Computed values

FrRbMnF6 (F-43m, #216), (110) facet, 6.3 Å thin film by HSE06 -> calculated Eg 5.80 eV
KAuO2 (potassium aurate(III)) (Cmcm, #63), (100) facet, 6.5 Å thin film by HSE06 -> calculated Eg 2.52 eV
Rh2NiAl (Fm-3m), (110) surface, 6.2 Å film by HSE06 -> calculated Eg 0.00 eV
NbW4S10 (Cm, #8), 2D sheet, N = 2 layers by HSE06+D3(BJ) -> calculated Eg 0.00 eV
PdAuIn2 (Fm-3m, #225), (110) facet, 7.0 Å thin film by r2SCAN -> calculated Eg 0.00 eV
Ca2BN2Cl (Pnma) by optB88-vdW -> calculated Eg 3.47 eV [experimental value: band gap 3.99 eV (powder, diffuse reflectance)]
LaScNi2Ga2 (P-3m1, #164), (10-10) facet, 11.0 Å thin film by HSE06 -> calculated Eg 0.00 eV
BaI2O6 (C2/c, #15), (110) facet, 12.3 Å thin film by vdW-DF-cx -> calculated Eg 3.67 eV
Li2BaSrSb2 (P-3m1, #164), (11-20) facet, 9.7 Å thin film by HISS -> calculated Eg 1.69 eV
Ga5P3As2 (Imm2), (010) surface, 9.8 Å film by LDA -> calculated Eg 1.00 eV [experimental value: bulk GaAs0.4P0.6 (alloy, F-43m): band gap 2.1 eV (300 K)]
HgPb2Br4 (C2/m, #12), (001) facet, 14.4 Å thin film by HSE12s -> calculated Eg 2.77 eV
ordered Hg0.6Zn0.4Te (Imm2, #44), (100) facet, 8.9 Å thin film by HSE06 -> calculated Eg 1.68 eV
CsTl2NbTe4 (I-42m, #121) by HSE06 -> calculated Eg 2.31 eV
Zr2FePtSb2 (I-42d, #122) by HSE06 -> calculated Eg 1.56 eV
MgPb3TeS2Se (P1) by HSE06 -> calculated Eg 0.88 eV
Zn3HgGe2Te8 (C2) by MS0 -> calculated Eg 0.19 eV